Calculations on CdHgS2 (P3m1, trigonal) (-1% uniaxial strain along [11-20]) with PET-OMat-S (machine-learned potential) yield a volume of 26 Å³ per atom. Calculations on Fe2Bi3O7 (Cc, monoclinic) with PBE+U yield a volume of 14 Å³ per atom. With PET-MAD-S 1.6 (machine-learned potential), we obtain for Pd4SiGe3 (Pm, monoclinic) (at 10 GPa) a volume of 15 Å³ per atom. With PBEsol, we obtain for Sn2GeSi (R3m, rhombohedral) (at 1.5 GPa) a volume of 27 Å³ per atom. With GFN1-xTB (tight binding), we obtain for GeSiC (Imm2, orthorhombic) (+1% biaxial strain in the (001) plane) a volume of 16 Å³ per atom. Calculations on AuInO2 (P3m1, trigonal) with MACE-MPA-0 (machine-learned potential) yield a volume of 18 Å³ per atom. With CHGNet 0.3.0+D3(BJ) (machine-learned potential), we obtain for TiZrS4 (P-3m1, trigonal) (+1.2% biaxial strain in the (0001) plane) a volume of 21 Å³ per atom. With PBEsol, we obtain for Rh2Co3Cu3Al8 (Pmm2, orthorhombic) a volume of 12 Å³ per atom. With PBEsol, we obtain for In2GaBAs4 (I-4, tetragonal) (+1% biaxial strain in the (100) plane) a volume of 23 Å³ per atom. With PET-MAD-S 1.6 (machine-learned potential), we obtain for NaSn3 (Pm-3m, cubic) a volume of 26 Å³ per atom. Calculations on Zr3CN2 (C2/m, monoclinic) with MACE-MPA-0 (machine-learned potential) yield a volume of 12 Å³ per atom. Calculations on Cu5ZnO6 (P-3m1) with SevenNet-0 (machine-learned potential) yield a volume of 10 Å³ per atom. Calculations on WSSe (P-3m1) with PET-OMat-S+D3(BJ) (machine-learned potential) yield a volume of 19 Å³ per atom. With PBE+D3(BJ), we obtain for CuAu-ordered Ga2AsP a volume of 22 Å³ per atom. In experiments on unstrained AgZn (Pm-3m), the volume is 15.72 Å³/atom (diffraction). Calculations on beta′-AgZn (+2% biaxial strain in the (001) plane) with PET-OMAD-S (machine-learned potential) yield a volume of 15 Å³ per atom. Calculations on KMgBi (P4/nmm) with LDA yield a volume of 31 Å³ per atom. With PET-OMAD-S (machine-learned potential), we obtain for PtCoOSe (R3m, rhombohedral) (-3.6% biaxial strain in the (10-10) plane) a volume of 13 Å³ per atom. With PBE, we obtain for SnSi3O8 (Pmm2, orthorhombic) a volume of 9 Å³ per atom. Calculations on olivine LiMnAsO4 (-0.5% uniaxial strain along [001]) with PBE (remark: not the ground state) yield a volume of 12 Å³ per atom. Calculations on Mg8S7Se (P3m1, trigonal) (-0.5% uniaxial strain along [1-100]) with PBE yield a volume of 23 Å³ per atom. With PBE, we obtain for Sr2TaTiO6 (Fm-3m, cubic) a volume of 13 Å³ per atom. With PBEsol, we obtain for Ga3AlN4 (Pm, monoclinic) (-0.75% biaxial strain in the (001) plane) a volume of 11 Å³ per atom. With PET-OMat-S (machine-learned potential), we obtain for ZnRuP2 (R3m, rhombohedral) (+1.6% biaxial strain in the (0001) plane) a volume of 19 Å³ per atom. Calculations on CrC (Fm-3m, cubic) with MACE-MPA-0 (machine-learned potential) yield a volume of 8 Å³ per atom.